Relaxed structures from a DFT study of Ba on Nb's site in Nb2O5 (C2/c)

They can include metastable forms and reference structures, such as a clean host or a free molecule. Learned potentials proposed many of the starting structures, and made any amorphous part.

A periodic cell (BaNb19O50, charge +3), relaxed in r2SCAN with forces of up to 0.75 eV/Å left:
70
Lattice="6.3972 -7.3394 0.0298 -7.8231 -2.4465 5.3619 -4.9713 -7.3394 -5.4214" pbc="T T T"
Nb -0.78 -13.597 -4.088
Nb -3.504 -10.924 -4.139
O -5.723 -7.264 -3.996
O -1.675 -10.208 -3.383
O -2.024 -14.932 -3.248
O -4.248 -9.466 -2.954
O -3.358 -4.435 -2.798
O -0.599 -12.538 -2.483
O -7.167 -9.995 -2.5
O -0.762 -7.56 -2.517
O -3.162 -11.803 -2.095
O 3.172 -9.316 -1.924
O -3.258 -6.998 -1.841
Nb -1.177 -11.007 -1.532
O 0.548 -10.248 -1.392
Nb -7.884 -8.508 -1.37
Nb -4.338 -8.491 -1.403
O 0.281 -5.351 -1.375
Nb -4.165 -13.059 -1.26
O -6.024 -12.724 -1.334
O -6.12 -7.762 -1.314
Nb 2.042 -5.996 -1.279
Nb -1.507 -6.196 -1.235
Nb 2.358 -10.905 -1.138
O -8.786 -11.948 -0.77
O -2.379 -9.461 -0.777
O -2.753 -14.392 -0.574
O 3.869 -6.99 -0.632
O -2.39 -4.566 -0.474
O 1.36 -2.874 -0.379
O -4.942 -5.213 -0.277
O -4.92 -10.049 -0.177
O 1.385 -7.602 -0.118
O -1.474 -11.907 0.122
O -7.674 -14.531 0.182
O -7.837 -9.45 0.194
O -1.42 -2.269 0.204
O -1.349 -7.093 0.318
O -10.27 -10.478 0.528
Ba -5.195 -15.747 0.673
O -4.042 -12.591 0.66
O -3.895 -7.74 0.721
O 2.389 -5.208 0.662
O -3.909 -2.818 0.696
Nb -2.19 -8.852 1.051
O -6.766 -11.797 1.273
Nb -8.591 -10.969 1.289
O -6.784 -6.859 1.315
Nb -4.941 -6.164 1.287
Nb -8.464 -5.965 1.292
Nb -5.102 -10.938 1.43
O -0.381 -9.387 1.357
Nb 1.414 -8.641 1.37
O -0.257 -4.468 1.515
Nb -2.017 -3.793 1.463
O -3.098 -5.321 2.029
O -3.158 -10.12 2.078
O -9.822 -7.346 2.287
O -5.606 -4.662 2.411
O -5.774 -9.472 2.52
O 0.441 -7.108 2.642
O -8.478 -5.023 2.831
O -1.86 -7.676 2.898
O -0.586 -7.885 3.413
O -4.547 -7.063 3.357
O -4.735 -2.102 3.41
Nb -5.679 -3.71 3.999
Nb -2.846 -10.945 4.15
Nb -2.888 -6.121 4.084
O -1.038 -10.249 4.152

A periodic cell (BaNb19O50, charge +2, atomic moments summing to 0.9 μB), relaxed in r2SCAN with forces of up to 0.55 eV/Å left:
70
Lattice="6.3972 -7.3394 0.0298 -7.8231 -2.4465 5.3619 -4.9713 -7.3394 -5.4214" pbc="T T T"
Nb -0.713 -13.626 -4.119
Nb -3.496 -10.96 -4.131
O -5.648 -7.256 -3.98
O -1.672 -10.191 -3.379
O -1.983 -14.908 -3.262
O -4.225 -9.495 -2.923
O 1.617 -11.827 -2.739
O -0.487 -12.461 -2.535
O -7.14 -10.006 -2.541
O -0.712 -7.613 -2.473
O -3.097 -11.838 -2.134
O 3.211 -9.48 -2.037
O -3.26 -6.971 -1.903
Nb -1.185 -10.936 -1.419
Nb -7.87 -8.538 -1.377
Nb -4.325 -8.462 -1.414
Nb -1.484 -6.125 -1.361
O -5.971 -12.711 -1.327
O -6.113 -7.762 -1.331
Nb 2.082 -6.024 -1.274
O 0.343 -5.34 -1.304
Nb -4.111 -13.056 -1.242
Nb 2.232 -10.962 -1.233
O 0.447 -10.087 -1.095
O -8.782 -11.945 -0.757
O -2.386 -9.438 -0.761
O -2.714 -14.403 -0.604
O 3.9 -7.034 -0.642
O -2.471 -4.528 -0.608
O 1.373 -2.826 -0.33
O -4.894 -10.072 -0.205
O -4.971 -5.187 -0.169
O 1.411 -7.579 -0.108
O -7.647 -14.552 0.133
O -1.492 -11.993 0.056
O -7.813 -9.462 0.184
O -1.402 -7.044 0.229
O -1.429 -2.265 0.151
O -10.242 -10.421 0.538
O -4.057 -12.662 0.692
O -3.908 -7.735 0.694
O 2.442 -5.202 0.658
O -3.943 -2.808 0.747
Ba -11.488 -8.29 0.764
Nb -2.178 -8.761 1.063
O -6.762 -11.775 1.239
Nb -8.589 -10.994 1.315
Nb -5.075 -10.958 1.398
O -0.397 -9.331 1.407
Nb 1.432 -8.651 1.366
O -6.714 -6.904 1.359
Nb -4.927 -6.161 1.357
Nb -8.468 -6.149 1.365
Nb -2.058 -3.766 1.391
O -0.284 -4.439 1.463
O -3.154 -10.096 2.049
O -3.063 -5.32 2.029
O -9.48 -7.52 2.163
O -5.745 -9.522 2.536
O -5.599 -4.662 2.486
O 0.469 -7.109 2.687
O -8.422 -5.018 2.797
O -1.824 -7.644 2.904
O -4.497 -7.079 3.372
O -4.707 -2.09 3.402
O -0.565 -7.876 3.45
Nb -5.684 -3.665 4.044
Nb -2.82 -10.979 4.065
Nb -2.844 -6.087 4.086
O -1.047 -10.219 4.18

A periodic cell (BaNb47O120, charge -3), relaxed in r2SCAN:
168
Lattice="-12.7944 0 -0.0595 -3.5454 7.3394 -10.813 -3.5454 -7.3394 -10.813" pbc="T T T"
O -7.821 0.202 -20.233
O -10.379 -0.362 -19.576
O -12.854 0.313 -19.184
O -15.64 -0.288 -18.74
O -11.77 -2.094 -18.255
O -18.138 0.369 -18.133
Nb -12.784 1.31 -17.656
Nb -9.929 -1.132 -17.628
Nb -6.322 -1.156 -17.534
O -8.137 -0.477 -17.509
Nb -16.376 1.242 -17.548
O -14.553 1.987 -17.536
O -10.922 0.416 -16.969
O -17.343 -2.102 -16.88
O -17.355 2.842 -16.904
O -13.392 -0.248 -16.524
O -7.088 -2.748 -16.404
O -7.055 2.171 -16.362
O -9.973 -2.17 -16.095
O -16.326 0.253 -16.014
O -9.924 2.787 -16.028
O -12.46 -2.807 -15.598
O -12.434 2.09 -15.579
O -6.014 -0.409 -15.448
O -15.131 -1.956 -15.204
Nb -13.403 -1.206 -14.975
O -8.886 -4.44 -14.869
Nb -10.65 -3.69 -14.921
Nb -7.082 -3.713 -14.87
O -8.824 0.463 -14.89
Nb -7.014 1.146 -14.854
Nb -10.587 1.219 -14.949
O -15.269 2.912 -14.895
Nb -13.473 3.607 -14.938
Nb -17.044 3.678 -14.879
Nb -16.924 -1.365 -14.768
O -11.614 -0.322 -14.294
O -11.644 4.503 -14.279
O -5.342 -2.843 -14.197
O -5.273 2.147 -14.174
O -14.236 -4.571 -13.767
O -14.214 0.319 -13.801
O -14.149 5.13 -13.78
O -7.824 -2.156 -13.732
O -7.778 2.719 -13.695
O -17.086 -5.182 -13.401
O -10.663 -2.694 -13.392
O -17.031 -0.128 -13.422
O -10.609 2.141 -13.366
O -17.012 4.682 -13.353
O -16.077 -2.43 -12.995
O -13.167 -1.921 -12.946
O -13.136 2.78 -12.886
O -6.766 -4.511 -12.809
O -6.743 0.372 -12.806
O -6.756 5.286 -12.813
Nb -14.294 -3.403 -12.367
Nb -11.445 -6.043 -12.186
Nb -7.839 -5.994 -12.191
O -9.664 -5.318 -12.228
Nb -4.775 -3.608 -12.184
Nb -7.734 -1.207 -12.181
Nb -11.311 -1.116 -12.233
O -9.517 -0.436 -12.189
Nb -14.163 1.261 -12.238
O -15.942 2.017 -12.179
Nb -11.306 3.664 -12.208
Nb -7.758 3.726 -12.182
O -9.546 4.437 -12.204
Nb -14.157 6.077 -12.2
Nb -4.932 1.293 -12.144
Nb -4.958 6.217 -12.113
O -12.313 5.186 -11.664
O -12.37 0.395 -11.559
O -12.661 -4.568 -11.534
O -5.912 -2.079 -11.535
O -5.979 2.827 -11.499
O -15.774 -4.067 -11.388
O -14.889 -0.281 -11.06
O -14.942 4.501 -11.109
O -8.559 7.06 -11.075
O -8.476 -2.705 -11.028
O -8.502 2.168 -11.021
O -11.342 -2.146 -10.752
O -11.393 -7.015 -10.653
O -5.17 -4.622 -10.603
O -4.943 0.307 -10.609
O -11.33 2.724 -10.633
O -4.962 5.144 -10.645
O -13.741 6.623 -10.286
O -7.676 -5.282 -10.158
O -13.88 -2.757 -10.205
O -7.456 -0.359 -10.135
O -13.868 2.085 -10.148
O -7.482 4.538 -10.136
Ba -14.983 -5.979 -10.001
O -10.327 -4.373 -9.561
Nb -5.74 -6.117 -9.481
Nb -12.13 -3.669 -9.494
Nb -8.541 -3.701 -9.484
O -3.878 -1.968 -9.51
Nb -5.674 -1.264 -9.483
Nb -14.893 -1.229 -9.493
O -10.287 0.444 -9.504
Nb -12.069 1.214 -9.481
Nb -8.509 1.176 -9.497
Nb -14.9 3.635 -9.507
Nb -5.69 3.635 -9.462
O -10.286 5.33 -9.544
Nb -12.093 6.069 -9.462
Nb -8.53 6.109 -9.525
O -3.895 2.914 -9.419
O -6.702 -2.784 -8.82
O -13.101 -0.326 -8.846
O -6.698 2.084 -8.816
O -13.069 4.462 -8.814
O -12.931 -5.137 -8.683
O -9.254 -2.112 -8.351
O -2.842 0.3 -8.293
O -9.216 2.704 -8.339
O -2.75 5.179 -8.268
O -3.039 -4.422 -8.227
O -12.026 -2.614 -7.992
O -5.719 -5.146 -7.855
O -5.661 -0.28 -7.938
O -12.056 2.133 -7.916
O -5.67 4.636 -7.942
O -8.239 -4.466 -7.469
O -14.566 -2.043 -7.47
O -8.188 0.366 -7.447
O -14.584 2.795 -7.439
O -11.005 4.42 -6.868
Nb -6.335 -3.615 -6.799
Nb -12.764 -1.165 -6.797
Nb -9.206 -1.189 -6.788
O -10.987 -0.418 -6.757
Nb -6.402 1.249 -6.776
O -4.619 2 -6.756
Nb -12.795 3.725 -6.784
Nb -9.216 3.723 -6.817
Nb -2.808 -3.595 -6.704
O -4.62 -2.811 -6.66
Nb -2.839 1.275 -6.744
O -7.433 -2.056 -6.116
O -13.814 0.378 -6.139
O -7.426 2.791 -6.129
O -9.951 -2.73 -5.654
O -3.535 -0.266 -5.585
O -9.961 2.175 -5.631
O -12.769 -2.14 -5.255
O -6.389 0.283 -5.232
O -12.773 2.728 -5.245
O -8.926 -0.338 -4.733
O -2.522 2.076 -4.719
O -2.501 -2.748 -4.618
Nb -7.133 -1.265 -4.068
O -11.729 0.452 -4.084
Nb -13.51 1.165 -4.133
Nb -9.942 1.206 -4.096
O -5.335 -1.958 -4.015
Nb -3.555 -1.227 -4.022
O -1.73 -0.342 -3.362
O -8.173 2.119 -3.426
O -4.274 0.326 -2.909
O -7.193 -0.253 -2.538
O -9.701 0.376 -2.025
O -12.389 -0.43 -1.328
O -2.524 0.366 -0.72

A periodic cell (BaNb47O120, charge -1), relaxed in r2SCAN with forces of up to 0.15 eV/Å left:
168
Lattice="-12.7944 0 -0.0595 -3.5454 7.3394 -10.813 -3.5454 -7.3394 -10.813" pbc="T T T"
O -7.757 0.175 -20.197
O -10.37 -0.376 -19.584
O -12.853 0.273 -19.175
O -15.652 -0.297 -18.771
O -11.783 -2.112 -18.269
O -18.161 0.378 -18.208
Nb -12.794 1.295 -17.661
Nb -9.957 -1.169 -17.616
Nb -6.367 -1.135 -17.63
Nb -16.39 1.268 -17.646
O -14.569 1.984 -17.582
O -8.183 -0.467 -17.537
O -17.378 -2.083 -16.982
O -10.982 0.365 -16.967
O -17.372 2.834 -16.939
O -13.502 -0.28 -16.521
O -7.091 -2.718 -16.43
O -7.099 2.179 -16.391
O -9.988 -2.179 -16.074
O -16.338 0.29 -16.08
O -9.94 2.722 -16.06
O -12.489 -2.811 -15.577
O -12.461 2.054 -15.591
O -6.069 -0.365 -15.533
Nb -13.498 -1.236 -14.986
Nb -10.642 1.179 -14.952
O -8.878 -4.418 -14.892
Nb -10.659 -3.697 -14.905
Nb -7.083 -3.677 -14.898
O -15.274 -1.991 -14.943
Nb -17.054 -1.24 -14.943
O -8.863 0.441 -14.897
Nb -7.082 1.178 -14.878
O -15.267 2.888 -14.914
Nb -17.043 3.636 -14.897
Nb -13.479 3.599 -14.944
O -11.676 -0.364 -14.279
O -11.644 4.481 -14.282
O -5.295 -2.79 -14.213
O -5.266 2.087 -14.196
O -14.207 0.28 -13.779
O -14.158 5.12 -13.797
O -14.257 -4.569 -13.733
O -7.82 -2.142 -13.736
O -7.785 2.713 -13.703
O -17.15 -5.133 -13.455
O -10.646 -2.702 -13.371
O -17.042 -0.279 -13.391
O -10.63 2.119 -13.384
O -17.017 4.637 -13.368
O -13.161 -2.015 -12.981
O -13.152 2.764 -12.893
O -6.809 -4.503 -12.818
O -6.756 0.353 -12.829
O -6.758 5.269 -12.817
O -14.846 -5.127 -12.514
Nb -11.414 -6.077 -12.196
Nb -7.842 -6.058 -12.192
O -9.631 -5.34 -12.221
Nb -4.989 -3.654 -12.177
O -16.008 -2.804 -12.204
Nb -7.768 -1.188 -12.186
Nb -11.304 -1.121 -12.248
O -9.546 -0.407 -12.172
Nb -14.164 1.247 -12.23
Nb -4.953 1.263 -12.169
O -15.96 1.961 -12.202
Nb -11.316 3.649 -12.219
Nb -7.767 3.721 -12.179
O -9.554 4.424 -12.21
Nb -14.155 6.065 -12.214
Nb -14.172 -3.309 -12.069
Nb -4.948 6.179 -12.139
O -12.325 5.169 -11.653
O -12.372 0.372 -11.576
O -12.487 -4.542 -11.489
O -6.004 -2.114 -11.505
O -5.986 2.793 -11.51
O -14.928 4.484 -11.134
O -8.536 -2.696 -11.034
O -14.852 -0.345 -11.05
O -8.517 2.169 -11.017
O -8.538 7.068 -11.045
O -11.359 -7.053 -10.669
O -4.842 -4.698 -10.669
O -11.449 -2.153 -10.747
O -11.341 2.694 -10.656
O -4.971 5.129 -10.654
O -4.949 0.271 -10.634
O -13.765 6.677 -10.302
O -7.53 -5.224 -10.207
O -13.882 2.052 -10.166
Ba -15.027 -5.903 -10.082
O -14.004 -2.917 -10.142
O -7.472 -0.355 -10.136
O -7.491 4.527 -10.143
O -10.307 5.304 -9.558
Nb -5.722 -6.223 -9.469
O -10.258 -4.435 -9.501
Nb -12.016 -3.708 -9.471
Nb -8.476 -3.699 -9.502
O -3.907 -1.973 -9.455
Nb -5.691 -1.237 -9.461
O -10.296 0.429 -9.496
Nb -12.074 1.191 -9.491
Nb -8.522 1.182 -9.488
Nb -14.914 3.615 -9.535
Nb -5.693 3.622 -9.466
Nb -12.128 6.063 -9.497
Nb -8.567 6.065 -9.51
Nb -14.951 -1.177 -9.42
O -3.908 2.887 -9.443
O -13.101 -0.362 -8.853
O -6.701 -2.793 -8.824
O -6.716 2.082 -8.81
O -13.092 4.455 -8.849
O -12.944 -5.16 -8.743
O -9.245 -2.136 -8.373
O -3.04 -4.405 -8.259
O -2.872 0.317 -8.304
O -9.251 2.692 -8.314
O -2.796 5.166 -8.333
O -12.022 -2.638 -7.981
O -5.695 -5.144 -7.929
O -5.663 -0.27 -7.92
O -12.07 2.139 -7.941
O -5.68 4.621 -7.942
O -8.228 -4.512 -7.479
O -14.569 -2.042 -7.468
O -14.608 2.791 -7.459
O -8.192 0.353 -7.441
Nb -6.336 -3.646 -6.802
Nb -12.761 -1.174 -6.79
Nb -9.203 -1.22 -6.808
Nb -6.425 1.256 -6.761
O -4.631 2.006 -6.761
Nb -12.809 3.725 -6.816
Nb -9.242 3.711 -6.795
O -11.022 4.443 -6.812
Nb -2.816 -3.599 -6.724
O -4.63 -2.832 -6.654
O -10.978 -0.436 -6.748
Nb -2.859 1.3 -6.72
O -7.42 -2.091 -6.133
O -13.817 0.373 -6.148
O -7.445 2.794 -6.113
O -9.943 -2.76 -5.673
O -3.532 -0.279 -5.601
O -9.967 2.181 -5.583
O -12.772 -2.16 -5.257
O -12.797 2.726 -5.282
O -6.391 0.264 -5.237
O -8.91 -0.39 -4.757
O -2.546 2.089 -4.741
O -2.495 -2.777 -4.629
Nb -13.507 1.171 -4.151
Nb -7.09 -1.31 -4.078
Nb -9.896 1.12 -4.107
O -5.305 -2.001 -4.027
Nb -3.528 -1.249 -4.045
O -11.722 0.474 -4.044
O -1.719 -0.353 -3.378
O -8.175 2.104 -3.426
O -4.258 0.302 -2.921
O -7.127 -0.276 -2.568
O -9.622 0.322 -2.066
O -12.386 -0.463 -1.341
O -2.481 0.36 -0.719

A periodic cell (BaNb47O120, charge +1), relaxed in r2SCAN with forces of up to 0.24 eV/Å left:
168
Lattice="-12.7944 0 -0.0595 -3.5454 7.3394 -10.813 -3.5454 -7.3394 -10.813" pbc="T T T"
O -7.724 0.192 -20.196
O -10.355 -0.38 -19.6
O -12.838 0.293 -19.21
O -15.655 -0.298 -18.786
O -11.794 -2.103 -18.289
O -18.16 0.378 -18.224
Nb -16.387 1.262 -17.659
Nb -12.791 1.312 -17.694
Nb -9.955 -1.162 -17.634
Nb -6.36 -1.127 -17.638
O -14.57 1.989 -17.615
O -8.184 -0.472 -17.541
O -17.38 -2.084 -16.981
O -10.992 0.366 -16.986
O -17.377 2.831 -16.964
O -13.528 -0.279 -16.584
O -7.082 -2.73 -16.424
O -7.101 2.183 -16.402
O -9.992 -2.174 -16.08
O -16.336 0.286 -16.089
O -9.944 2.73 -16.08
O -12.503 -2.786 -15.581
O -12.468 2.052 -15.611
O -6.067 -0.377 -15.533
Nb -13.491 -1.182 -15.033
Nb -10.638 1.197 -14.975
Nb -13.49 3.593 -14.961
O -8.87 -4.402 -14.87
Nb -10.645 -3.668 -14.923
Nb -7.058 -3.677 -14.896
O -15.256 -1.975 -14.93
Nb -17.043 -1.241 -14.948
O -8.865 0.441 -14.91
Nb -7.082 1.177 -14.893
O -15.275 2.889 -14.938
Nb -17.052 3.634 -14.92
O -11.68 -0.361 -14.288
O -11.643 4.482 -14.307
O -5.238 -2.845 -14.199
O -5.266 2.087 -14.209
O -14.205 0.311 -13.807
O -14.157 5.125 -13.821
O -14.433 -4.627 -13.667
O -7.76 -2.171 -13.704
O -7.783 2.713 -13.715
O -16.722 -5.151 -13.39
O -10.664 -2.671 -13.392
O -17.046 -0.294 -13.389
O -10.634 2.123 -13.398
O -17.023 4.644 -13.396
O -13.179 -1.961 -12.967
O -15.442 -5.368 -12.87
O -6.648 -4.599 -12.857
O -13.153 2.774 -12.906
O -6.75 0.36 -12.838
O -6.76 5.278 -12.849
O -9.642 -5.341 -12.261
Nb -11.278 -1.076 -12.26
Nb -11.413 -6.129 -12.248
Nb -7.859 -6.093 -12.184
Nb -5.039 -3.602 -12.151
O -15.966 -2.907 -12.203
Nb -7.77 -1.154 -12.181
O -9.526 -0.363 -12.185
Nb -14.168 1.257 -12.245
Nb -4.95 1.272 -12.177
O -15.963 1.971 -12.214
Nb -11.317 3.647 -12.226
Nb -7.77 3.719 -12.194
O -9.556 4.427 -12.236
Nb -14.163 6.038 -12.217
Nb -14.119 -3.263 -12.127
Nb -4.951 6.156 -12.142
O -12.33 5.175 -11.669
O -12.373 0.379 -11.594
O -12.643 -4.597 -11.544
O -5.973 -2.087 -11.486
O -5.988 2.797 -11.52
O -8.512 -2.686 -11.06
O -14.857 -0.35 -11.084
O -14.935 4.469 -11.139
O -8.536 7.07 -11.07
O -8.523 2.178 -11.029
O -11.46 -2.18 -10.81
O -11.376 -7.043 -10.693
O -4.84 -4.701 -10.69
O -11.345 2.7 -10.66
O -4.968 5.119 -10.653
O -4.952 0.29 -10.63
O -13.778 6.681 -10.306
Ba -15.016 -5.87 -10.153
O -7.521 -5.209 -10.241
O -14.014 -2.914 -10.188
O -13.887 2.045 -10.169
O -7.495 4.533 -10.157
O -7.47 -0.346 -10.144
O -10.261 -4.443 -9.587
Nb -12.023 -3.757 -9.558
O -10.311 5.318 -9.583
Nb -5.706 -6.245 -9.494
Nb -8.468 -3.694 -9.529
O -3.912 -1.967 -9.476
Nb -14.957 -1.179 -9.452
O -10.306 0.434 -9.519
Nb -12.086 1.204 -9.492
Nb -8.54 1.198 -9.498
Nb -14.926 3.607 -9.533
Nb -5.699 3.614 -9.468
Nb -12.152 6.056 -9.505
Nb -8.573 6.057 -9.515
Nb -5.687 -1.196 -9.441
O -3.916 2.875 -9.435
O -13.099 -0.379 -8.882
O -13.098 4.448 -8.852
O -12.946 -5.173 -8.781
O -6.707 -2.767 -8.837
O -6.728 2.082 -8.814
O -9.264 -2.134 -8.411
O -3.037 -4.437 -8.277
O -2.882 0.321 -8.326
O -9.254 2.697 -8.312
O -2.798 5.155 -8.33
O -5.704 -5.135 -7.958
O -11.984 -2.696 -8.035
O -5.643 -0.256 -7.891
O -12.078 2.13 -7.933
O -5.693 4.618 -7.947
O -8.237 -4.488 -7.51
O -14.568 -2.056 -7.512
O -8.194 0.351 -7.451
O -14.617 2.78 -7.456
Nb -12.71 -1.283 -6.894
Nb -6.322 -3.656 -6.842
Nb -2.82 -3.611 -6.752
Nb -9.199 -1.244 -6.838
O -10.98 -0.453 -6.787
Nb -6.471 1.264 -6.76
Nb -2.93 1.317 -6.76
O -4.667 2.041 -6.767
Nb -12.819 3.725 -6.817
Nb -9.258 3.73 -6.798
O -11.035 4.451 -6.827
O -4.627 -2.824 -6.685
O -13.777 0.351 -6.212
O -7.421 -2.072 -6.138
O -7.463 2.807 -6.1
O -9.943 -2.762 -5.693
O -3.496 -0.245 -5.598
O -9.98 2.182 -5.596
O -12.776 -2.169 -5.301
O -12.788 2.745 -5.265
O -6.409 0.287 -5.228
O -8.927 -0.381 -4.776
O -2.493 -2.757 -4.651
O -2.492 2.083 -4.735
Nb -13.51 1.03 -4.414
O -5.309 -1.992 -4.055
Nb -7.1 -1.335 -4.121
Nb -3.535 -1.255 -4.051
O -11.742 0.464 -4.121
Nb -9.879 1.119 -4.129
O -1.706 -0.304 -3.375
O -8.265 2.165 -3.418
O -4.265 0.299 -2.931
O -7.184 -0.274 -2.595
O -9.704 0.358 -2.061
O -12.396 -0.491 -1.336
O -2.477 0.347 -0.715

A periodic cell (BaNb47O120, charge +3), relaxed in r2SCAN:
168
Lattice="-12.7944 0 -0.0595 -3.5454 7.3394 -10.813 -3.5454 -7.3394 -10.813" pbc="T T T"
O -7.704 0.138 -20.234
O -10.344 -0.278 -19.564
O -12.846 0.3 -19.201
O -15.653 -0.278 -18.787
O -11.783 -2.076 -18.306
O -18.16 0.406 -18.233
Nb -16.362 1.255 -17.666
Nb -12.778 1.301 -17.683
Nb -9.933 -1.158 -17.618
Nb -6.347 -1.116 -17.637
O -8.167 -0.446 -17.55
O -14.536 2.019 -17.619
O -17.371 -2.074 -16.985
O -10.976 0.363 -16.961
O -17.425 2.813 -16.988
O -13.506 -0.251 -16.59
O -7.083 -2.713 -16.426
O -7.12 2.171 -16.358
O -9.969 -2.172 -16.075
O -16.326 0.305 -16.086
O -9.906 2.725 -16.127
O -12.491 -2.761 -15.585
O -12.443 2.096 -15.625
O -6.055 -0.38 -15.529
Nb -13.491 -1.169 -15.035
Nb -10.64 1.208 -14.974
Nb -17.039 3.586 -14.969
O -8.87 -4.391 -14.866
Nb -10.641 -3.654 -14.913
Nb -7.056 -3.668 -14.905
O -15.245 -1.964 -14.949
Nb -17.038 -1.232 -14.943
O -8.877 0.422 -14.893
Nb -7.098 1.139 -14.858
O -15.269 2.893 -14.948
Nb -13.475 3.625 -14.948
O -11.676 -0.337 -14.28
O -11.652 4.52 -14.293
O -5.233 -2.842 -14.206
O -5.27 2.087 -14.212
O -14.202 0.335 -13.826
O -14.171 5.142 -13.813
O -7.752 -2.165 -13.692
O -7.799 2.704 -13.711
O -14.442 -4.625 -13.643
O -17.043 4.643 -13.466
O -16.723 -5.149 -13.4
O -10.661 -2.657 -13.38
O -17.042 -0.284 -13.387
O -10.632 2.162 -13.413
O -13.183 -1.934 -12.978
O -15.444 -5.363 -12.856
O -6.648 -4.594 -12.856
O -13.151 2.795 -12.911
O -6.766 5.275 -12.879
O -6.744 0.366 -12.831
Nb -11.274 -1.061 -12.263
Nb -14.163 1.276 -12.259
Nb -11.439 -6.091 -12.217
Nb -7.891 -6.054 -12.169
O -9.65 -5.3 -12.245
Nb -5.038 -3.595 -12.166
O -15.97 -2.877 -12.234
Nb -7.77 -1.15 -12.173
O -9.526 -0.351 -12.172
Nb -4.941 1.286 -12.175
O -15.961 1.991 -12.225
Nb -11.318 3.664 -12.212
Nb -7.778 3.72 -12.201
O -9.558 4.441 -12.226
Nb -14.17 6.063 -12.211
Nb -4.933 6.113 -12.195
Nb -14.13 -3.229 -12.132
O -12.389 0.384 -11.596
O -12.334 5.198 -11.647
O -12.648 -4.571 -11.524
O -5.976 -2.09 -11.477
O -5.999 2.799 -11.521
O -14.894 -0.348 -11.119
O -14.928 4.502 -11.127
O -8.521 -2.675 -11.044
O -8.534 2.19 -11.023
O -8.511 7.112 -11.044
O -11.476 -2.17 -10.807
O -11.374 -6.997 -10.666
O -4.781 -4.712 -10.72
O -11.352 2.701 -10.656
O -4.96 5.103 -10.693
O -4.936 0.302 -10.623
O -7.471 -5.179 -10.253
O -13.788 6.751 -10.299
O -14.047 -2.915 -10.19
O -13.899 2.049 -10.174
O -7.488 4.562 -10.159
Ba -15.026 -5.781 -10.057
O -7.472 -0.34 -10.136
Nb -5.671 -6.315 -9.618
Nb -11.986 -3.74 -9.563
O -10.314 5.353 -9.608
O -10.228 -4.431 -9.527
Nb -8.429 -3.676 -9.522
O -3.925 -1.986 -9.47
Nb -14.981 -1.159 -9.489
O -10.318 0.431 -9.508
Nb -12.101 1.208 -9.498
Nb -8.553 1.206 -9.5
Nb -14.94 3.614 -9.535
Nb -5.713 3.617 -9.473
Nb -12.179 6.074 -9.519
Nb -8.587 6.06 -9.503
Nb -5.678 -1.169 -9.446
O -3.923 2.882 -9.449
O -13.142 -0.39 -8.881
O -13.096 4.466 -8.854
O -12.966 -5.113 -8.752
O -6.682 -2.77 -8.82
O -6.737 2.091 -8.811
O -9.221 -2.176 -8.33
O -2.892 0.296 -8.305
O -9.259 2.708 -8.312
O -2.794 5.164 -8.326
O -3.752 -4.626 -8.098
O -11.963 -2.667 -8.05
O -5.141 -4.966 -8.034
O -5.693 4.653 -7.971
O -5.66 -0.254 -7.88
O -12.089 2.134 -7.944
O -7.992 -4.604 -7.555
O -14.613 -2.209 -7.565
O -14.62 2.788 -7.467
O -8.212 0.363 -7.437
Nb -12.753 -1.291 -6.928
Nb -6.406 -3.523 -6.783
Nb -9.268 -1.177 -6.817
O -11.036 -0.428 -6.797
Nb -6.475 1.275 -6.755
Nb -2.936 1.34 -6.764
O -4.675 2.056 -6.779
Nb -12.813 3.742 -6.829
Nb -9.248 3.746 -6.804
O -11.03 4.459 -6.832
Nb -2.894 -3.575 -6.613
O -4.638 -2.762 -6.641
O -13.809 0.328 -6.215
O -7.413 -2.04 -6.103
O -7.465 2.823 -6.107
O -9.929 -2.727 -5.68
O -3.534 -0.226 -5.59
O -9.982 2.205 -5.592
O -12.83 -2.191 -5.345
O -12.794 2.735 -5.289
O -6.428 0.317 -5.205
O -2.58 -2.79 -4.754
O -8.937 -0.363 -4.774
O -2.499 2.09 -4.747
Nb -13.5 1.04 -4.424
Nb -7.11 -1.274 -4.067
O -11.742 0.47 -4.123
Nb -9.882 1.153 -4.121
O -5.329 -1.964 -4.042
Nb -3.571 -1.193 -4.032
O -1.725 -0.305 -3.4
O -8.266 2.183 -3.414
O -4.286 0.319 -2.921
O -7.174 -0.246 -2.543
O -9.693 0.379 -2.053
O -12.404 -0.481 -1.349
O -2.448 0.345 -0.715
